- orthorhombic Nb3Mo3Al2 in Pmm2, orthorhombic: LDA calculated band gap 0.00 eV
- hexagonal HfN in P63/mmc, hexagonal, P63/mmc symmetry prior to optimization: PBE D(E) averaged from about 0.2 eV below to about 0.2 eV above E_F 0.253 states/eV per atom
- zinc-blende AlAs in F-43m, -3% biaxial strain in the (001) plane: GFN1-xTB (tight binding) (remark: without LO-TO splitting) highest optical phonon frequency at Γ 358 1/cm; vs measured: unstrained AlAs (zinc blende, F-43m): highest zone-centre phonon = 363 cm⁻¹ (Raman)
- hexagonal GaVO2Se2 in P-6m2, hexagonal: PBE+D3(BJ) formation energy -0.95 eV atom⁻¹
- monoclinic ordered Mg0.4Zn0.6O in Cm, monoclinic, (001)-plane biaxial strain: +2.4%: PBEsol CBM effective mass 0.23 m_0
- GeTiCSn in P3m1: PET-OMAD-S (machine-learned potential) incompressibility 90 GPa
- trigonal TiSi3C4 in P3m1, trigonal: LDA lowest ω_opt(Γ) (< 0 if imaginary) 122.1 1/cm
- hexagonal TiReSi in P-62m, hexagonal, +1% [0001] uniaxial strain: SevenNet-l3i5 (machine-learned potential) atomic volume 14.5 Å^3/atom
- orthorhombic ZnGeN2 in Pna21, +1.5% biaxial strain in the (001) plane: PET-OMAD-S (machine-learned potential) atomic volume 11.6 Å^3/atom; vs measured: unstrained ZnGeN2 (Pna21): volume = 11.40 Å³/atom (diffraction)
- orthorhombic B3P2Sb in Cmc21, orthorhombic: r2SCAN atomic volume 13.6 Å^3/atom
- trigonal HgZnSTe in P3m1, trigonal, +1.5% (0001) biaxial strain, out-of-plane dimension fixed: r2SCAN+D3(BJ) (remark: doubtful: the gap is so narrow that the bands may be crossed or inverted) calculated E_g (direct) 0.071 eV
- SnTe2 in P-3m1: PBE+D3(BJ) crystal density 6.823 g/cm3, mean distance to the closest neighbouring atom 3.039 angstrom, lattice parameter a 4.315 angstrom, unit-cell parameter c 5.643 angstrom, average distance from the Sn site to its 6 nearest neighbors 3.039 angstrom
- trigonal PbCd2Se3 in P-3m1, trigonal: PBEsol formation energy -0.49 eV atom⁻¹
- monoclinic SnGe2O6 in C2, monoclinic, (001)-plane biaxial strain: +2.4%: r2SCAN largest O–ligand distance in the first coordination shell 1.947 angstrom
- cubic SrZrO3 in Pm-3m: LDA (remark: doubtful) hole effective mass m_h* harmonically averaged over directions 1.216 m_0
- SnO, ultrathin sheet, +1% in-plane biaxial strain: SevenNet-l3i5 (machine-learned potential) energy relative to the unstrained structure 1.639 meV atom⁻¹, average in-plane stress (tensile positive) 0.681 N/m
- hexagonal ordered Ta0.5Nb0.5Co3 in P-6m2, hexagonal, +2.4% [0001] uniaxial strain: PET-OMat-S (machine-learned potential) energy relative to the unstrained structure 6.779 meV atom⁻¹, σ (uniaxial, tension positive) 7.393 GPa
- Pb4Sn3Se7 in R3m: PBEsol (remark: doubtful: it includes the strain energy of another functional's geometry) formation energy -0.50 eV atom⁻¹
- trigonal ordered SnS0.5Se1.5 in P3m1, trigonal: HSE06@PBE calculated E_g (direct) 1.535 eV
- cubic ReO3 in Pm-3m, +0.5% biaxial strain in the (110) plane: WC atomic volume 13.4 Å^3/atom; vs measured: unstrained ReO3 (Pm-3m): volume = 13.02 Å³/atom (diffraction)
- Zn2STe in R3m: Stillinger-Weber (force field) atomic volume 24.3 Å^3/atom
- ordered PbS0.5Se0.5, ultrathin sheet, uniaxial ε = +4% along the shortest lattice translation: PBEsol (remark: doubtful) ionization energy 4.36 eV
- cubic Ce3In in Pm-3m, cubic, (110)-plane biaxial strain: -0.75%: PET-OMat-S (machine-learned potential) atomic volume 28.0 Å^3/atom
- Cs3MnNi2F9 in P63/mmc: r2SCAN magnetic moment per atom 0.00 μB per atom
- Al8Te2Se3S3 in Cm: r2SCAN+D3(BJ) atomic volume 25.3 Å^3/atom
- SnSSe in P63mc, +0.8% biaxial strain in the (0001) plane: PBE+D3(BJ) atomic volume 24.2 Å^3/atom
- trigonal HfRuN2 in P3m1, trigonal: PBEsol (remark: doubtful: the cells may differ in a second way, such as a distortion that only some of them made, so their differences needn't come from the stated change) D(E) averaged from about 0.2 eV below to about 0.2 eV above E_F 0.260 states/eV per atom
- cubic Ge3C5 in P-43m, cubic: PBE Hill shear modulus 175.8 GPa, Hill-averaged Young's modulus 407.1 GPa, second-order elastic constant C11 381.7 GPa, second-order elastic constant C12 106.5 GPa, second-order elastic constant C44 207.1 GPa
- Cs2PbGeI6 in Fm-3m, +1% biaxial strain in the (001) plane: PBEsol hole effective mass m_h* harmonically averaged over directions 0.080 m_0, energy relative to the unstrained structure 1.345 meV atom⁻¹, mean in-plane stress σ_∥ (positive = tensile) 0.476 GPa
- orthorhombic GeSe2 in Ibam, orthorhombic, at the lattice parameters of SiSe2: PBE+D3(BJ) (remark: doubtful) hole effective mass m_h* harmonically averaged over directions 0.437 m_0
- NbSn3S7Se in P3m1: rev-vdW-DF2 atomic volume 22.6 Å^3/atom
- SrRuO3 in I4/mcm: PBEsol magnetic moment per atom 0.32 μB per atom; vs measured: SrRuO3 (perovskite): saturation moment per atom = 0.32 μB (approximate, ground state)